When GeSiO$_4$ in C2 is calculated with SevenNet-l3i5 (machine-learned potential), the volume per atom is 17.2 Å^3/atom.

When Mg$_{12}$As$_6$BiP in R$\bar{3}$m is calculated with PBEsol, the volume per atom is 24.0 Å^3/atom.

When AgCuAu$_2$Na$_{12}$O$_8$ in Amm2 is calculated with PBE, the volume per atom is 18.3 Å^3/atom.

When bcc elemental tantalum is calculated with PBE, the volume per atom is 18.3 Å^3/atom. As measured, it has a volume of 18.06 Å³/atom (diffraction).

When Na$_6$SbBi in P$\bar{6}$m2 is calculated with MACE-MPA-0 (machine-learned potential), the volume per atom is 30.4 Å^3/atom.

When zinc diarsenide (ZnAs$_2$) in I4$_1$22 is calculated with PET-OMat-S (machine-learned potential), the volume per atom is 22.3 Å^3/atom. In the lab, ZnAs2 (P21/c) shows a volume of 23.29 Å³/atom (diffraction).

When Cd$_2$SeTe in R3m is calculated with bond-order (force field), the volume per atom is 30.7 Å^3/atom.

We ran PBEsol on Cd$_4$Zn$_2$Se$_3$Te$_3$ in Cm and found that its volume per atom is 28.9 Å^3/atom.

When Ti$_2$CN in R$\bar{3}$m is calculated with PBEsol, the volume per atom is 9.6 Å^3/atom.

We ran PET-MAD-S 1.6+D3(BJ) (machine-learned potential) on ZrSnS4 in P2/m and found that its volume per atom is 23.0 Å^3/atom.

When Ga10P8SbAs in Pm is calculated with PBE, the volume per atom is 22.0 Å^3/atom.

When olivine lithium iron(II) arsenate in Pnma is calculated with CHGNet 0.3.0 (machine-learned potential) (remark: not the ground state), the volume per atom is 11.7 Å^3/atom.

We ran PBE on Ti$_4$NbZrHf$_2$Si$_8$ in Pmm2 and found that its volume per atom is 16.0 Å^3/atom.

When Ga$_2$InSbAs$_2$ in C2 is calculated with r2SCAN, the volume per atom is 26.6 Å^3/atom.

We ran rigid-ion Morse (force field) on TiZrSrBaO$_6$ in Pmm2 (remark: doubtful) and found that its volume per atom is 13.5 Å^3/atom.

When TiZrGe$_2$Si$_2$ in C2 is calculated with r2SCAN, the volume per atom is 16.2 Å^3/atom.

When orthorhombic platinum monosilicide is calculated with PET-OMAD-S (machine-learned potential), the volume per atom is 14.9 Å^3/atom. In the lab, PtSi (Pnma) shows a volume of 14.79 Å³/atom (diffraction).

When LiNiO2 in C2/m is calculated with PBEsol, the volume per atom is 8.3 Å^3/atom.

When AlGa$_2$AsSb$_2$ in F222 is calculated with MACE-MPA-0 (machine-learned potential), the volume per atom is 22.4 Å^3/atom.

When Sn$_4$SeS$_3$ in Pm$\bar{3}$m is calculated with PET-MAD-S 1.6 (machine-learned potential), the volume per atom is 25.4 Å^3/atom.

When AlInN$_2$ in Pmn2$_1$ is calculated with PBEsol, the volume per atom is 12.7 Å^3/atom.

We ran PET-OMat-S (machine-learned potential) on Ti3MoCo2 in Fmm2 and found that its volume per atom is 14.3 Å^3/atom.

When Ta3NbC4 in Pm-3m is calculated with PET-OMat-S (machine-learned potential), the volume per atom is 11.3 Å^3/atom.

We ran PBE on rock-salt ScN in Fm-3m and found that its volume per atom is 11.4 Å^3/atom. When ScN (Fm-3m) is measured, the volume is 10.94 Å³/atom (diffraction).